First-principles data

InGaN2 (P3m1) by vdW-DF → volume per atom 14.7 Å^3/atom
trigonal SnSiGe2 (P3m1), +1% biaxial strain in the (0001) plane by DFT-LDA → volume per atom 24.5 Å^3/atom
rhombohedral NbTaAg2O6 (R3) by r2SCAN meta-GGA → calculated lowest direct band-gap energy E_dir 2.419 eV
trigonal Zn2PbSSe2 (P-3m1) by GGA-PBE → lowest ω_opt(Γ) (< 0 if imaginary) -116.5 1/cm
orthorhombic FeCdKF6 (Imma) by PBE+U → net magnetic moment μ 0.00 μB/atom
orthorhombic Ta2K2P3Cl3 (Amm2) by MACE-MPA-0 (machine-learned potential) → lowest ω_opt(Γ) (< 0 if imaginary) -29.17 1/cm
B2 NiGa (Pm-3m), -3% biaxial strain in the (110) plane, other dimensions held by vdW-DF2 → N(E) within ~0.2 eV of EF 0.508 states/eV per atom, average Fermi velocity 6.381 10⁵ m/s, strain energy 20.17 meV atom⁻¹, average in-plane stress (tensile positive) -8.624 GPa
rhombohedral Bi2Pd3O2 (R-3m) by GGA-PBEsol → N(E) within ~0.2 eV of EF 0.558 states/eV per atom
L10 TiGa (P4/mmm) by GGA-PBEsol → formation energy -0.53 eV per atom
cubic PbS (F-43m) by GGA-PBEsol → D_calc 5.695 g/cm³, mean NN distance 2.830 angstrom, a-axis lattice constant 6.535 angstrom, Pb-site bond length averaged over the 4 nearest neighbours 2.830 angstrom [observed: PbS (cubic, Fm-3m): density 7.6 g/cm³ (298 K)]
triclinic CaC2 (P-1), started as P-1 (form 1) by r2SCAN meta-GGA (remark: doubtful: it includes the strain energy of another functional's geometry) → ΔE (vs. I4/mmm phase) 0.27 meV atom⁻¹
cubic Si4Ge3C (P-43m), +2% biaxial strain in the (111) plane by GFN1-xTB (tight binding) → N(E) within ~0.2 eV of EF 0.126 states/eV per atom, strain energy 9.140 meV atom⁻¹, average in-plane stress (tensile positive) 3.669 GPa
Li2PdIn (F-43m), -1% uniaxial strain along [111] by GGA-PBEsol → D(EF) 0.381 states/eV per atom, average Fermi velocity 8.697 10⁵ m/s
rhombohedral AlGa2In2As5 (R3m), R3m order with 21% unlike pairs by GGA-PBEsol → calculated electronic band gap 0.00 eV
triclinic Pb2BaAs2O8 (P1), +2% biaxial strain in the (010) plane, other dimensions held by SevenNet-l3i5 (machine-learned potential) → strain energy 4.485 meV atom⁻¹, average in-plane stress (tensile positive) 2.048 GPa
SnTe (R-3m), on the lattice of GeTe by GGA-PBE (remark: doubtful) → N(E) within ~0.2 eV of EF 0.117 states/eV per atom
monoclinic VCaAsO6 (Cm) by GGA-PBEsol (remark: doubtful) → orientationally averaged effective hole mass (harmonic average) 6.344 m_0
orthorhombic CuInOTe (Pmm2), on the lattice of ScCuOTe by PBE+U → calculated electronic band gap 0.00 eV
Ca3SiO (Imma), -2% biaxial strain in the (001) plane by GGA-PBE → a-axis lattice constant 6.540 angstrom, unit-cell edge length b 9.253 angstrom, lattice constant c 6.778 angstrom, D_calc 2.661 g/cm³, mean NN distance 2.489 angstrom, shortest Ca–neighbor distance in the first coordination shell 2.336 angstrom [observed: Ca3SiO (Imma): a = 6.668, b = 9.43, c = 6.668 Å (single crystal, 295 K, single-crystal XRD, on the paper's own axes)]
monoclinic NbW3O8 (P2/m) by PET-OMAD-S (machine-learned potential) → G_VRH 124.9 GPa, aggregate Young's modulus Y (VRH) 325.3 GPa
orthorhombic MnCrTe2 (Pnnm) by DFT-LDA → formation energy 0.13 eV per atom
trigonal Mn2SSe (P3m1), +1.6% biaxial strain in the (10-10) plane by GGA-PBE (remark: not the ground state) → average Fermi velocity 1.605 10⁵ m/s, max. atomic spin moment ms 4.179 Bohr magnetons, strain energy 2.339 meV atom⁻¹, average in-plane stress (tensile positive) 1.000 GPa
BaLaZr2O6 (Fm-3m) by SevenNet-0 (machine-learned potential) → K0 146 GPa
cubic AlKO2 by DFT-LDA → calculated electronic band gap 2.94 eV
Mn2Te3 (R-3c), -0.8% biaxial strain in the (0001) plane by GGA-PBEsol → net magnetic moment μ 0.00 μB/atom
cubic HfOS (P213) by HSE06@PBE → calculated electronic band gap 4.10 eV
orthorhombic Zr2NbGeO8 (Pmm2) by GGA-PBEsol → volume per atom 10.8 Å^3/atom
orthorhombic Tl2CuSr2O6 (Cmce), -1.6% uniaxial strain along [010] by GGA-PBEsol → N(E) within ~0.4 eV of EF 0.141 states/eV per atom, strain energy 1.215 meV atom⁻¹, σ_uniaxial (tensile > 0) -1.470 GPa
Fe4GeSi3 (R3) by GGA-PBE → calculated electronic band gap 0.00 eV
Fe2IrNi (P2/m) by SevenNet-l3i5 (machine-learned potential) (remark: not the ground state) → G_VRH 81.52 GPa, aggregate Young's modulus Y (VRH) 223.6 GPa, νH 0.372, polycrystalline P-wave velocity 5.648 km s⁻¹, polycrystalline transverse sound velocity 2.552 km s⁻¹, Debye temperature ΘD from the average sound velocity 373.9 K
alpha-Ta, at 8 GPa by r2SCAN meta-GGA → volume per atom 17.5 Å^3/atom [observed: Ta (Im-3m) at ambient pressure: volume 18.06 Å³/atom (diffraction)]
monoclinic TiSSe (Cm) by PET-OMat-S (machine-learned potential) → volume per atom 21.2 Å^3/atom